Relaxed structures from a DFT study of Cr on In's site in InAs (F-43m)

They can include metastable forms, forms that only their symmetry keeps from distorting, and reference structures, such as a clean host or a free molecule. Many lattices were held, and may come from another functional.

A supercell with the defect (32 As, 1 Cr and 31 In atoms, charge +1, net moment 2 μB), relaxed in r2SCAN:
64
Lattice="0 12.2627 0 -12.2627 0 0 0 0 12.2627" pbc="T T T"
In -6.132 0.001 0
Cr 0 -0.001 0
In -3.04 3.04 0.015
In -6.131 6.132 0
In -0.001 6.133 0.001
In -9.223 9.223 0.016
As -10.845 1.418 1.418
As -1.418 10.845 1.418
As -4.601 1.532 1.531
As -7.682 4.581 1.527
As -1.531 4.601 1.531
As -10.732 7.663 1.531
As -4.581 7.682 1.527
As -7.662 10.733 1.531
In -3.04 0.016 3.04
In -0.015 3.04 3.039
In -12.247 9.224 3.04
In -9.223 12.248 3.039
In -6.134 3.067 3.067
In -9.196 6.129 3.067
In -3.067 6.134 3.067
In -6.128 9.197 3.067
As -7.682 1.527 4.581
As -1.531 1.532 4.6
As -10.735 4.581 4.58
As -4.599 4.6 4.599
As -7.664 7.665 4.599
As -1.527 7.682 4.581
As -10.732 10.733 4.601
As -4.58 10.736 4.581
In -6.131 0 6.132
In 0.001 0.002 6.131
In -9.195 3.067 6.129
In -3.067 3.067 6.134
In -6.131 6.133 6.132
In 0 6.132 6.131
In -9.196 9.196 6.134
In -3.066 9.197 6.129
As -10.732 1.532 7.663
As -4.58 1.527 7.682
As -7.664 4.6 7.664
As -1.527 4.581 7.682
As -10.736 7.682 7.682
As -4.599 7.665 7.664
As -7.682 10.736 7.682
As -1.53 10.733 7.662
In -9.223 0.016 9.223
In -12.248 3.04 9.224
In -6.129 3.067 9.196
In -9.197 6.134 9.196
In -3.067 6.129 9.195
In -6.134 9.196 9.196
In -0.016 9.223 9.222
In -3.039 12.248 9.224
As -7.662 1.531 10.732
As -10.733 4.601 10.733
As -4.581 4.581 10.736
As -7.683 7.682 10.736
As -1.531 7.663 10.732
As -4.601 10.733 10.732
As -1.418 1.418 10.846
As -10.845 10.845 10.845
In -9.223 3.04 12.248
In -3.04 9.224 12.247

A supercell with the defect (108 As, 1 Cr and 107 In atoms, charge +1, net moment 2 μB), relaxed in r2SCAN:
216
Lattice="0 18.3941 0 -18.3941 0 0 0 0 18.3941" pbc="T T T"
In -12.256 0 0
In -6.138 0 0
Cr 0 0 0
In -3.036 3.036 0.013
In -9.197 3.064 0
In -6.116 6.116 0.002
In 0 6.138 0
In -15.33 9.197 0
In -9.197 9.197 0
In -3.064 9.197 0
In -12.278 12.278 0.002
In 0 12.256 0
In -9.197 15.33 0
In -15.358 15.358 0.013
As -16.979 1.415 1.416
As -1.416 16.978 1.416
As -10.729 1.533 1.533
As -4.6 1.53 1.53
As -13.823 4.571 1.529
As -7.663 4.596 1.531
As -1.53 4.6 1.53
As -16.861 7.665 1.533
As -10.739 7.656 1.528
As -4.596 7.662 1.531
As -13.798 10.731 1.531
As -7.656 10.738 1.528
As -1.533 10.729 1.533
As -16.864 13.794 1.53
As -10.732 13.798 1.531
As -4.571 13.823 1.529
As -13.794 16.864 1.53
As -7.665 16.861 1.533
In -3.036 0.014 3.036
In -0.013 3.036 3.036
In -18.381 15.358 3.036
In -15.358 18.381 3.036
In -9.197 0 3.064
In -12.267 3.061 3.061
In -6.133 3.069 3.069
In -15.333 6.127 3.061
In -9.199 6.13 3.063
In -3.069 6.133 3.069
In -12.264 9.196 3.063
In -6.13 9.199 3.063
In 0 9.197 3.064
In -15.325 12.262 3.069
In -9.195 12.264 3.063
In -3.061 12.268 3.061
In -12.261 15.325 3.069
In -6.126 15.333 3.061
As -13.823 1.528 4.571
As -7.663 1.531 4.596
As -1.53 1.53 4.6
As -16.866 4.571 4.571
As -10.734 4.594 4.594
As -4.599 4.599 4.599
As -13.8 7.66 4.594
As -7.665 7.665 4.596
As -1.531 7.662 4.596
As -16.863 10.731 4.596
As -10.73 10.729 4.596
As -4.594 10.734 4.594
As -13.795 13.795 4.599
As -7.66 13.8 4.594
As -1.528 13.823 4.571
As -16.864 16.864 4.6
As -10.732 16.863 4.596
As -4.571 16.866 4.571
In -6.116 0.002 6.116
In 0 0 6.138
In -15.333 3.061 6.126
In -9.199 3.063 6.13
In -3.069 3.069 6.133
In -12.264 6.13 6.129
In -6.134 6.134 6.134
In -0.002 6.116 6.116
In -15.331 9.196 6.13
In -9.197 9.197 6.131
In -3.063 9.199 6.13
In -18.392 12.278 6.116
In -12.26 12.261 6.134
In -6.129 12.265 6.129
In -15.325 15.325 6.133
In -9.195 15.331 6.13
In -3.061 15.333 6.126
In -12.278 18.392 6.116
As -16.861 1.533 7.666
As -10.739 1.528 7.656
As -4.596 1.531 7.663
As -13.8 4.594 7.66
As -7.665 4.595 7.665
As -1.531 4.596 7.663
As -16.866 7.656 7.656
As -10.731 7.663 7.663
As -4.596 7.665 7.665
As -13.799 10.729 7.665
As -7.663 10.731 7.663
As -1.528 10.738 7.656
As -16.863 13.798 7.663
As -10.73 13.798 7.665
As -4.594 13.8 7.66
As -13.798 16.863 7.663
As -7.656 16.866 7.656
As -1.533 16.861 7.666
In -15.33 0 9.197
In -9.197 0 9.197
In -3.064 0 9.197
In -12.264 3.063 9.195
In -6.13 3.063 9.198
In 0 3.064 9.197
In -15.331 6.13 9.195
In -9.197 6.131 9.197
In -3.063 6.13 9.198
In -12.263 9.197 9.197
In -6.131 9.197 9.197
In 0 9.197 9.197
In -15.331 12.264 9.198
In -9.197 12.263 9.197
In -3.063 12.264 9.195
In -12.264 15.331 9.198
In -6.13 15.331 9.195
In 0 15.33 9.197
As -13.798 1.531 10.732
As -7.656 1.528 10.739
As -1.533 1.533 10.729
As -16.863 4.596 10.732
As -10.73 4.595 10.73
As -4.594 4.594 10.734
As -13.799 7.665 10.73
As -7.663 7.663 10.731
As -1.528 7.656 10.739
As -16.866 10.738 10.739
As -10.731 10.731 10.731
As -4.596 10.729 10.73
As -13.8 13.8 10.734
As -7.665 13.798 10.73
As -1.531 13.798 10.732
As -16.861 16.861 10.729
As -10.739 16.866 10.739
As -4.596 16.863 10.732
In -12.278 0.002 12.278
In 0 0 12.256
In -15.325 3.069 12.261
In -9.195 3.063 12.264
In -3.061 3.061 12.267
In -18.392 6.116 12.278
In -12.26 6.134 12.26
In -6.129 6.13 12.264
In -15.331 9.199 12.264
In -9.197 9.197 12.263
In -3.063 9.196 12.264
In -12.264 12.265 12.264
In -6.134 12.261 12.26
In -0.002 12.278 12.278
In -15.333 15.333 12.267
In -9.199 15.331 12.264
In -3.069 15.325 12.261
In -6.116 18.392 12.278
As -16.864 1.53 13.794
As -10.732 1.531 13.798
As -4.571 1.528 13.823
As -13.795 4.599 13.795
As -7.66 4.594 13.8
As -1.528 4.571 13.823
As -16.863 7.662 13.798
As -10.73 7.665 13.799
As -4.594 7.66 13.8
As -13.8 10.734 13.8
As -7.665 10.729 13.799
As -1.531 10.731 13.798
As -16.866 13.823 13.823
As -10.734 13.8 13.8
As -4.599 13.795 13.795
As -13.823 16.866 13.823
As -7.663 16.863 13.798
As -1.53 16.864 13.794
In -9.197 0 15.33
In -12.261 3.069 15.325
In -6.126 3.061 15.333
In -15.325 6.133 15.325
In -9.195 6.13 15.331
In -3.061 6.127 15.333
In -12.264 9.199 15.331
In -6.13 9.196 15.331
In 0 9.197 15.33
In -15.333 12.268 15.333
In -9.199 12.264 15.331
In -3.069 12.262 15.325
In -12.267 15.333 15.333
In -6.133 15.325 15.325
In -15.358 0.014 15.358
In -18.381 3.036 15.358
In -0.013 15.358 15.358
In -3.036 18.381 15.358
As -13.794 1.53 16.864
As -7.665 1.533 16.861
As -16.864 4.6 16.864
As -10.732 4.596 16.863
As -4.571 4.571 16.866
As -13.798 7.662 16.863
As -7.656 7.656 16.867
As -1.533 7.665 16.861
As -16.861 10.729 16.861
As -10.739 10.738 16.867
As -4.596 10.731 16.863
As -13.823 13.823 16.866
As -7.663 13.798 16.863
As -1.53 13.794 16.864
As -10.729 16.861 16.861
As -4.6 16.864 16.864
As -1.416 1.415 16.979
As -16.979 16.978 16.979
In -15.358 3.036 18.381
In -12.278 6.116 18.392
In -6.116 12.278 18.392
In -3.036 15.358 18.381

A supercell with the defect (32 As, 1 Cr and 31 In atoms, charge +1, net moment 2 μB), relaxed in HSE06 with r2SCAN's correction to the forces for the k-mesh:
64
Lattice="0 12.2189 0 -12.2189 0 0 0 0 12.2189" pbc="T T T"
In -6.111 0 0
In -3.038 3.036 0.021
In -6.109 6.11 0.001
In 0 6.109 0
In -9.183 9.181 0.021
Cr -0.002 12.216 0.002
As -10.78 1.439 1.437
As -1.433 10.786 1.433
As -4.585 1.526 1.526
As -7.65 4.569 1.521
As -1.525 4.586 1.525
As -10.694 7.634 1.527
As -4.566 7.653 1.522
As -7.633 10.694 1.526
In -3.035 0.016 3.035
In -0.021 3.036 3.038
In -12.205 9.184 3.036
In -9.184 12.198 3.038
In -6.113 3.056 3.056
In -9.163 6.106 3.056
In -3.058 6.111 3.057
In -6.107 9.162 3.057
As -7.651 1.524 4.567
As -1.526 1.526 4.585
As -10.694 4.568 4.567
As -4.582 4.583 4.582
As -7.636 7.637 4.581
As -1.523 7.653 4.566
As -10.694 10.693 4.585
As -4.565 10.697 4.566
In 0.001 0.001 6.111
In -9.163 3.056 6.109
In -3.057 3.056 6.113
In -6.109 6.11 6.109
In -0.001 6.11 6.109
In -9.163 9.162 6.113
In -3.056 9.162 6.107
In -6.109 12.217 6.108
As -10.692 1.527 7.634
As -7.635 4.584 7.635
As -1.521 4.569 7.65
As -4.581 7.638 7.636
As -7.65 10.697 7.65
As -1.525 10.694 7.633
As -4.567 1.524 7.651
As -10.694 7.652 7.651
In -9.183 0.016 9.183
In -12.203 3.036 9.183
In -6.109 3.055 9.163
In -9.164 6.11 9.164
In -3.056 6.106 9.162
In -6.113 9.162 9.163
In -0.021 9.181 9.183
In -3.038 12.198 9.184
As -7.634 1.527 10.692
As -10.693 4.585 10.693
As -4.567 4.568 10.694
As -1.526 7.634 10.693
As -7.651 7.652 10.694
As -4.585 10.693 10.694
As -1.438 1.439 10.78
As -10.78 10.781 10.78
In -9.183 3.036 12.203
In -3.036 9.184 12.204

A supercell with the defect (32 As, 1 Cr and 31 In atoms, charge +1, net moment 2 μB), relaxed in PBEsol with r2SCAN's correction to the forces for the k-mesh:
64
Lattice="0 12.2452 0 -12.2452 0 0 0 0 12.2452" pbc="T T T"
In -3.027 3.027 0.013
In -6.122 6.121 0.001
In 0 6.124 0
In -9.218 9.218 0.013
Cr -0.001 12.243 0.001
As -10.857 1.388 1.386
As -1.387 10.859 1.387
As -4.593 1.528 1.526
As -7.674 4.571 1.524
As -1.526 4.594 1.526
As -10.717 7.654 1.528
As -4.571 7.674 1.524
As -7.652 10.72 1.526
In -3.03 0.014 3.029
In -0.013 3.028 3.026
In -12.233 9.217 3.029
In -9.219 12.233 3.026
In -6.126 3.06 3.063
In -9.185 6.12 3.064
In -3.063 6.123 3.063
In -6.123 9.183 3.063
As -7.674 1.522 4.572
As -1.526 1.529 4.591
As -10.722 4.571 4.571
As -4.592 4.591 4.592
As -7.652 7.653 4.592
As -1.523 7.674 4.571
As -10.717 10.719 4.592
As -4.571 10.722 4.571
In -6.122 -0.001 6.124
In 0 0.001 6.122
In -9.184 3.061 6.122
In -3.063 3.06 6.125
In -6.122 6.122 6.123
In 0 6.123 6.123
In -9.185 9.182 6.125
In -3.062 9.183 6.123
As -10.718 1.529 7.652
As -4.57 1.523 7.675
As -7.652 4.593 7.652
As -1.523 4.572 7.674
As -10.721 7.675 7.674
As -4.592 7.654 7.653
As -7.674 10.722 7.674
As -1.526 10.72 7.651
In -9.218 0.011 9.217
In -12.234 3.028 9.218
In -6.122 3.062 9.183
In -9.183 6.123 9.184
In -3.063 6.12 9.185
In -6.126 9.181 9.185
In -0.013 9.219 9.217
In -3.026 12.233 9.219
As -7.653 1.529 10.716
As -10.717 4.594 10.717
As -4.571 4.571 10.722
As -7.674 7.674 10.723
As -1.527 7.654 10.716
As -4.592 10.718 10.716
As -1.386 1.388 10.858
As -10.857 10.858 10.856
In -6.124 0 12.243
In -9.218 3.028 12.234
In -3.03 9.217 12.233
